{"formula": "FeNiPt", "sg": "P3m1, No. 156", "xc": "PW91", "volume [Å³ per atom]": 13.2}
{"formula": "CdMnO6Ti2", "sg": "R3, No. 146", "xc": "SevenNet-l3i5 (machine-learned potential)", "volume [Å³ per atom]": 11.7}
{"formula": "MgGdFe4", "sg": "F-43m", "xc": "GGA-PBEsol", "remark": "not the ground state", "volume [Å³ per atom]": 14.3}
{"formula": "ordered Zr0.5Ti0.5O2", "sg": "I-4m2, No. 119", "case": "+3% biaxial strain in the (001) plane", "xc": "AM05", "volume [Å³ per atom]": 13.1}
{"formula": "Ge2Ni3SiTi3", "sg": "P-6, No. 174", "xc": "GGA-PBE", "volume [Å³ per atom]": 13.8}
{"formula": "BaSiO3 (barium metasilicate)", "sg": "Amm2, No. 38", "case": "-1% biaxial strain in the (001) plane", "xc": "MACE-MPA-0 (machine-learned potential)", "volume [Å³ per atom]": 13.8}
{"formula": "LaScH6", "sg": "R-3m", "xc": "PET-OMat-S (machine-learned potential)", "volume [Å³ per atom]": 8.9}
{"formula": "CdMnSSe", "sg": "R3m, No. 160", "case": "-1% biaxial strain in the (0001) plane", "xc": "SevenNet-0 (machine-learned potential)", "volume [Å³ per atom]": 20.5}
{"formula": "Ge5SnTe6", "sg": "Pm, No. 6", "xc": "PET-MAD-S 1.6 (machine-learned potential)", "volume [Å³ per atom]": 28.9}
{"formula": "SnTi2Zn", "sg": "Pmmm, No. 47", "xc": "GGA-PBE", "volume [Å³ per atom]": 17.6}
{"formula": "IrRu", "sg": "Pm-3m, No. 221", "xc": "revPBE", "volume [Å³ per atom]": 14.9}
{"formula": "α-gallium mononitride", "case": "+1% biaxial strain in the (0001) plane", "expt.": "unstrained GaN (P63mc): volume 11.52 Å³/atom (diffraction)", "xc": "PET-OMAD-S (machine-learned potential)", "volume [Å³ per atom]": 11.6}
{"formula": "AlSe3Y", "sg": "Pm-3m, No. 221", "case": "at 2.5 GPa", "xc": "r2SCAN meta-GGA", "volume [Å³ per atom]": 22.4}
{"formula": "Hf2O8SiW", "sg": "P3m1, No. 156", "case": "at 8 GPa", "xc": "MACE-MPA-0 (machine-learned potential)", "volume [Å³ per atom]": 24.0}
{"formula": "ordered Ge0.75Si0.25O2", "sg": "C2/m, No. 12", "xc": "rigid-ion Morse (force field)", "volume [Å³ per atom]": 9.1}
{"formula": "fcc lanthanum metal", "sg": "Fm-3m, No. 225", "expt.": "volume 37.13 Å³/atom (diffraction)", "xc": "MACE-MPA-0 (machine-learned potential)", "volume [Å³ per atom]": 36.8}
{"formula": "ordered Ga0.5Al0.5As", "sg": "P-4m2, No. 115", "xc": "PET-MAD-S 1.6+D3(BJ) (machine-learned potential)", "volume [Å³ per atom]": 22.5}
{"formula": "sinoite (disilicon dinitride oxide)", "case": "+1% biaxial strain in the (001) plane", "expt.": "unstrained Si2N2O (Cmc21): volume 11.76 Å³/atom (diffraction)", "xc": "revPBE+D3(BJ)", "volume [Å³ per atom]": 11.8}
{"formula": "O5WZr", "sg": "I4mm, No. 107", "xc": "r²SCAN+rVV10", "volume [Å³ per atom]": 19.5}
{"formula": "Ga3Mg2O8Sc", "sg": "Cm, No. 8", "case": "+1.5% biaxial strain in the (001) plane", "xc": "GGA-PBE", "volume [Å³ per atom]": 11.5}
{"formula": "ordered ZnS0.5Se0.5", "sg": "P63mc, No. 186", "xc": "Stillinger-Weber (force field)", "volume [Å³ per atom]": 21.4}
{"formula": "AgAuF4 (silver tetrafluoroaurate)", "sg": "I4/mcm, No. 140", "case": "+1% biaxial strain in the (001) plane", "expt.": "unstrained AgAuF4 (I4/mcm): volume 15.12 Å³/atom (diffraction)", "xc": "PET-OMat-S+D3(BJ) (machine-learned potential)", "volume [Å³ per atom]": 15.2}
{"formula": "NaNiSe2", "sg": "C2/c, No. 15", "case": "+1% biaxial strain in the (001) plane", "xc": "GGA-PBEsol", "volume [Å³ per atom]": 20.9}
{"formula": "Br2FNa", "sg": "P4/mmm, No. 123", "xc": "GGA-PBEsol", "volume [Å³ per atom]": 23.4}
{"formula": "CoIrMn2", "sg": "C2/m, No. 12", "case": "+2% biaxial strain in the (001) plane", "xc": "GGA-PBEsol", "remark": "not the ground state", "volume [Å³ per atom]": 11.6}
{"formula": "Ag3Cu3Sn2", "sg": "P-6m2, No. 187", "case": "+2.4% uniaxial strain along [1-100]", "xc": "MACE-MPA-0 (machine-learned potential)", "volume [Å³ per atom]": 17.2}
{"formula": "TaSbBr", "sg": "R3m", "case": "at 1 GPa", "xc": "optB88-vdW", "volume [Å³ per atom]": 23.8}
{"formula": "3R-MoSe2", "sg": "R3m", "case": "+1% biaxial strain in the (0001) plane", "xc": "GFN1-xTB (tight binding)", "remark": "doubtful: it relaxed to a cell whose proportions differ from the given one's by over 8%", "volume [Å³ per atom]": 20.5}
{"formula": "Ba3O9TiZr2", "sg": "P-3m1, No. 164", "xc": "GGA-PBE", "volume [Å³ per atom]": 14.4}
{"formula": "CaMnBi2", "sg": "I-4m2", "case": "+1.5% uniaxial strain along [100]", "expt.": "unstrained CaMnBi2 (P4/nmm): volume 28.05 Å³/atom (diffraction)", "xc": "GGA-PBEsol", "volume [Å³ per atom]": 26.2}
{"formula": "Ba3O9Ti2Zr", "sg": "P4mm, No. 99", "case": "+0.5% uniaxial strain along [001]", "xc": "r2SCAN meta-GGA", "volume [Å³ per atom]": 13.6}
{"formula": "AgF12LiSb2", "sg": "R-3m, No. 166", "xc": "PET-MAD-S 1.6 (machine-learned potential)", "volume [Å³ per atom]": 17.2}